rhombohedral Bi3 Sb1 Te6 [R3m, no. 160], +1% biaxial strain in the (0001) plane | LDA (remark: doubtful: the gap is so narrow that the bands may be crossed or inverted) | calculated minimum direct band gap: 0.099 eV
HfZr3O8 [P1] | r2SCAN | volume per atom: 12 Å³/atom
zinc-blende SiGe [F-43m] | GFN1-xTB (tight binding) (remark: without LO-TO splitting) | highest-frequency Γ mode without LO–TO splitting: 332 cm-1; vs experimental value: Si0.5Ge0.5 (diamond-type random alloy, Fd-3m): highest zone-centre phonon 490 cm⁻¹ (film, 300 K, Raman scattering)
hexagonal Fe1 Se1 [P63/mmc, no. 194], +1.5% uniaxial strain along [1-100], other dimensions held | PBEsol | average nearest-neighbor distance: 2.469 Å | min. Fe–1NN distance: 2.453 Å | longest center-to-vertex distance in the Fe coordination polyhedron: 2.502 Å
rhombohedral Bi1 Sb7 [R3m, no. 160] | PBE | volume per atom: 33 Å³/atom
Ti2Si3C3Sn2 [R3m] | LDA | DOS near EF (about ±0.2 eV): 0.473 states/eV per atom
tetragonal Al1 B1 N2 [P-4m2, no. 115] | LDA (remark: without LO-TO splitting) | highest-frequency Γ mode without LO–TO splitting: 962 cm-1
IrCo [R-3m], +1% biaxial strain in the (0001) plane | PBE | magnetic moment: 0.0 μB/atom
monoclinic S1 Se2 Te1 Zn4 [Pm, no. 6], +0.75% biaxial strain in the (010) plane | Stillinger-Weber (force field) | E_strained − E_unstrained: 1.120 meV/atom | average in-plane stress (tensile positive): 0.990 GPa
tetragonal Cl1 Hg1 [I4/mmm, no. 139] | LDA | calculated E_gap: 1.9 eV; vs experimental value: band gap 3.5 eV
hexagonal C3 Nb1 Ta2 [P-62c, no. 190] | PET-OMat-S (machine-learned potential) | Hill-averaged shear modulus GH: 121.4 GPa | Young's modulus (Voigt–Reuss–Hill average): 313.7 GPa | elastic stiffness c11: 380.5 GPa | elastic stiffness c12: 192.7 GPa | elastic stiffness c13: 137.8 GPa | elastic stiffness c33: 586.5 GPa
orthorhombic Cs1 F2 I1 Tl1 [Imm2, no. 44] | r²SCAN+D3(BJ) | E_form: -2.0 eV atom⁻¹
triclinic Hf2 S7 Se1 Sn2 [P1, no. 1], +1.5% biaxial strain in the (001) plane | GW (G₀W₀@PBEsol) (remark: doubtful: the step to a band edge, which was taken from another method's bands, may not hold here) | calculated E_gap: 0.5 eV
PTaO4 [Cmmm], +3% uniaxial strain along [010], other dimensions held | PBEsol | lowest Γ-point phonon frequency excluding acoustic modes (imaginary reported as negative): 170.3 cm-1
AgI [F-43m] | r2SCAN (remark: doubtful: it includes the strain energy of another functional's geometry) | E_form: -0.4 eV atom⁻¹; vs experimental value: formation enthalpy -14.91 kcal/mol (zinc blende (γ))
monoclinic Ni1 O4 W1 [P2/c, no. 13], +0.75% biaxial strain in the (001) plane | PBE | hole effective mass mh* harmonically averaged over directions: 2.482 mₑ | largest atomic spin magnetic moment: 1.561 Bohr magnetons | E_strained − E_unstrained: 0.801 meV/atom | average in-plane stress (tensile positive): 1.890 GPa; vs experimental value: unstrained Ni1 O4 W1 (P2/c): ordered moment 2.25 μB (single crystal, for Ni, single-crystal neutron diffraction)